Computed values

At the DFT-r2SCAN level, FeIr5 (space group Cmmm, No. 65) (+2.4% uniaxial strain along [100]) shows a mean atomic volume of 14.1 Å³/atom.
Measurements on MgSO4 (Pnma) find a volume of 11.39 Å³/atom (300 K, diffraction). At the BLYP level, MgSO4 (space group I-4) shows a mean atomic volume of 17.5 Å³/atom.
At the DFT-r2SCAN level, YbMn2Sb2 (space group P-3m1, No. 164) shows a frequency of the lowest Γ-point optical mode (negative values denote imaginary frequencies) of 73.45 1/cm.
According to DFT-r2SCAN, In3AlPAs3 (space group Cm, No. 8) has a frequency of the lowest Γ-point optical mode (negative values denote imaginary frequencies) of 50.40 1/cm.
According to DFT-PBEsol, Ca2Au2Ga (space group C2/m, No. 12) has a density of electronic states g(E) within roughly 0.4 eV on either side of the Fermi level of 0.484 states/eV per atom and a frequency of the highest optical mode at Γ in the computed cell of 204.4 1/cm.
At the DFT-HSE06 level, Ga2NSb (space group Pmc21, No. 26) (-1.2% uniaxial strain along [100]) shows a density of electronic states g(E) within roughly 0.2 eV on either side of the Fermi level of 0.140 states/eV per atom, a ΔE vs. the undeformed cell of 0.652 meV per atom and an axial stress under uniaxial loading (tensile positive) of -1.073 GPa.
According to DFT-HSE06, LaLuZrGa2 (space group I-4m2, No. 119) (at 2 GPa) has a mean atomic volume of 24.5 Å³/atom.
At the SevenNet-0 (machine-learned potential) level, In5P2As3 (space group C2, No. 5) shows a mean atomic volume of 28.1 Å³/atom.
According to r2SCAN+SOC, VPtGa (space group P63/mmc) (remark: not the ground state; doubtful) has a density of electronic states g(E) within roughly 0.2 eV on either side of the Fermi level of 1.018 states/eV per atom.
According to DFT-r2SCAN, SrLaLiSSe2 (space group Cmcm, No. 63) has a direction-averaged hole mass mh (harmonic mean) of 0.792 m_0.
At the GAM level, In2Ga2BAs5 (space group I-4m2, No. 119) (+1.5% uniaxial strain along [110]) shows a frequency of the lowest Γ-point optical mode (negative values denote imaginary frequencies) of 44.88 1/cm.
At the PET-OMat-S (machine-learned potential) level, GaAl4P2As3 (space group R3m, No. 160) (remark: without LO-TO splitting) shows a highest Γ-point phonon frequency of 433 1/cm.
According to DFT-r2SCAN, Zr2NiSi (space group P21/m) (remark: without LO-TO splitting) has a highest Γ-point phonon frequency of 350 1/cm.
At the optB86b-vdW level, BaSrLa2Au4Sn4 (space group C2/m) shows a density of electronic states g(E) within roughly 0.4 eV on either side of the Fermi level of 0.480 states/eV per atom.
According to DFT-HSE06, SnPbGe2 (space group P3m1, No. 156) has an E_f of 0.16 eV atom⁻¹.
According to DFT-PBEsol, Sc3WO (space group Pm-3m) has a calculated VBM–CBM gap of 0.00 eV.